Calculated properties

Task: estimate the r²SCAN+D3 result for Au2Ge2La [I4/mmm, No. 139].
Answer: formation energy from the elements -0.65 eV per atom

Task: estimate the r²SCAN with independent particles and G0W0's gap result for β-lead difluoride (r²SCAN-relaxed geometry).
Answer: high-frequency dielectric constant 2.99
Experimentally, it has an electronic permittivity of 2.9 (fluorite, approximate value).

Q: What does r²SCAN-L give for kesterite Cu2ZnGeS4 [I-4]?
A: The a-axis length is 5.325 Å and the c is 10.554 Å.
In experiments on it, a = 5.342, c = 10.51 Å (X-ray diffraction).

Task: estimate the r²SCAN+D3 result for alunite (Al3H6KO14S2).
Answer: theoretical band gap 6.63 eV

Q: What does B3LYP give for monoclinic Cu2GeS3 [Cc] (on the r2SCAN structure)?
A: The theoretical band gap is 1.45 eV.
Experiment gives it a band gap of 1.65 eV (powder, 295 K, quantum-efficiency edge).

Q: What does optB88-vdW give for CeOs4P12 [Im-3]?
A: The elastic modulus C33 is 332 GPa, the elastic modulus C44 is 115 GPa and the elastic modulus C66 is 115 GPa.

Task: estimate the optB88-vdW result for trigonal lithium hexafluorozirconate.
Answer: a-axis length 4.983 Å and c 4.664 Å
As measured, it has a = 4.98, c = 4.66 Å.

Task: estimate the LAK result for cubic rubidium calcium fluoride.
Answer: rigidity modulus μ of the isotropic aggregate 30.6 GPa, orientation-averaged Young's modulus 78.4 GPa, ν_iso 0.281, elastic modulus C11 132 GPa, elastic modulus C12 23.7 GPa and elastic modulus C13 23.7 GPa
In the lab, it shows a shear modulus of 27.28 GPa (cubic perovskite, 298 K, Hill average of measured single-crystal elastic constants, ultrasonic pulse) and a Poisson's ratio of 0.27 (perovskite, 298 K, Hill average of measured single-crystal constants, ultrasonic pulse).

Task: estimate the HSEsol result for EuPd2Si2 [I4/mmm, No. 139].
Answer: a-axis length 4.225 Å and c 9.831 Å
Experimentally, it has a = 4.16 Å (50 K).

Task: estimate the r²SCAN result for Heusler Cu2InMn.
Answer: formation energy from the elements -0.06 eV per atom

Q: What does OFR2 give for AlPd2 [Pnma, No. 62]?
A: The volume per atom is 14.2 Å³ per atom.

Q: What does r²SCANh give for scheelite-type calcium molybdate?
A: The elastic modulus C33 is 134 GPa, the elastic modulus C44 is 37.9 GPa and the elastic modulus C66 is 47.6 GPa.
As measured, it has a C33 of 126.5 GPa (tetragonal, single crystal, 298 K), a C44 of 36.9 GPa (single crystal, 293 K) and a C66 of 46.1 GPa (single crystal, 293 K).

Task: estimate the HSE result for AlLiO6Si2 [C2/c, No. 15].
Answer: a-axis length 9.515 Å, unit-cell edge length b 8.385 Å, c 5.223 Å and β angle 110.54 deg
Experimentally, AlLiO6Si2 (C2/c) has a = 9.466, b = 8.394, c = 5.22 Å (295 K, synchrotron powder XRD, on the paper's own axes).

Task: estimate the OFR2 result for zinc blende cadmium telluride.
Answer: formation energy from the elements -0.48 eV per atom
In experiments on CdTe (F-43m), the formation enthalpy is -22.1 kcal/mol (zincblende).

Q: What does r²SCAN+rVV10 give for B11Li6O22Rb5 [C2, No. 5]?
A: The a-axis length is 11.535 Å, the unit-cell edge length b is 7.093 Å, the c is 13.607 Å and the β angle is 106.34 deg.

Q: What does PBE0 give for hcp lutetium?
A: The volume per atom is 30.4 Å³ per atom.
Experiment gives it a volume of 29.69 Å³/atom (diffraction).